DFT results

| compound | space group | case | method | remark | result | measured |
|---|---|---|---|---|---|---|
| tetragonal NiCoCaP₂ | I4̄m2 | - | PBEsol | - | volume per atom 14 Å³/atom | - |
| orthorhombic Ta₃ZrSi₂ | Pmc2₁ | (001)-plane biaxial strain: -1.5% | PBEsol | - | average DOS within approximately ±0.4 eV of the Fermi level 0.568 states/eV per atom; elastic strain energy 8.501 meV atom⁻¹; average in-plane stress (σxx + σyy)/2 (tensile > 0) -5.509 GPa | - |
| orthorhombic TaCuAgPt | Pmmm | - | EAM (force field) | - | bulk modulus B0 160 GPa | - |
| rhombohedral Sn₂CGe | R3m | [11̄00] axis strained uniaxially by -1% | PBEsol | - | unit-cell edge length a 3.873 angstrom; unit cell dimension c 19.88 angstrom; ρ_calc 6.169 g cm⁻³; average nearest-neighbor distance ⟨dNN⟩ 2.311 angstrom; shortest Sn–neighbor distance in the first coordination shell 2.196 angstrom; longest Sn–neighbour distance in the first coordination sphere 2.330 angstrom | - |
| wurtzite AlN | P63mc | +3% uniaxial strain along [11-20] | PBE | - | effective mass of electrons 0.30 m_0 | - |
| Sc2Ge2Se2S3 | P3m1 | - | LDA | - | volume per atom 20 Å³/atom | - |
| hexagonal BiAgBa | P6₃/mmc | at p = 1 GPa | SevenNet-0 (machine-learned potential) | - | volume per atom 33 Å³/atom | BiAgBa (P63/mmc) at ambient pressure: volume = 32.17 Å³/atom (293 K, diffraction) |
| LaYSc2O6 | R32 | - | PBE | - | hole effective mass mh* harmonically averaged over directions 0.826 m_0 | - |
| orthorhombic CrCuF₅ | Pnma | - | r²SCAN | - | maximum atom-resolved spin moment 2.910 μ_B | - |
| In3Li5O4 | C2/m | - | SevenNet-0 (machine-learned potential) | - | volume per atom 15 Å³/atom | - |
| orthorhombic CoPbSO | Cmcm | - | PBE | - | average DOS within approximately ±0.2 eV of the Fermi level 0.494 states/eV per atom; spin polarization near EF -88.84 %; maximum atom-resolved spin moment 2.356 μ_B | - |
| CrSi2-type VGe₂ | - | - | PBE | - | average DOS within approximately ±0.2 eV of the Fermi level 0.653 states/eV per atom | - |
| galena (PbS) | - | shear strain of +2.4% between the [001] and [110] directions | optB86b-vdW | without LO-TO splitting | maximum zone-center phonon frequency (no LO-TO splitting) 88 1/cm | unstrained PbS (Fm-3m): highest zone-centre phonon = 65 cm⁻¹ (at 300 K) |
| orthorhombic HfO₂ | Pbca | - | PBE | - | ΔE (vs. Pca21 phase) -18.96 meV atom⁻¹ | - |
| tetragonal Al₂GaInN₄ | P4̄m2 | - | PBE | - | elastic stiffness constant C33 236.8 GPa; elastic stiffness constant C44 125.5 GPa; Voigt-Reuss-Hill Poisson ratio ν_VRH 0.269; empirically predicted hardness HV 13.86 GPa; vL (polycrystal) 7.589 km/s; transverse sound velocity vt of the polycrystalline aggregate 4.268 km/s | - |
| monoclinic GeSi₃ | C2/m | at p = 2 GPa | r²SCAN | - | lowest Γ-point phonon frequency excluding acoustic modes (imaginary reported as negative) 98.02 1/cm | - |